First-principles data

At the PET-OMAD-S (machine-learned potential) level, monoclinic TiHfCN (#8) shows a Hill-averaged shear modulus GH of 170.5 GPa, a Hill-averaged Young's modulus of 415.1 GPa, a ν (Hill average) of 0.217, a polycrystalline longitudinal sound velocity of 6.960 km s⁻¹, a transverse sound velocity vt of the polycrystalline aggregate of 4.183 km s⁻¹ and a Debye temperature ΘD from the average sound velocity of 624.1 K. Measurements on TiHfCN (alloy, Fm-3m) find a Poisson's ratio of 0.21 (sound velocity).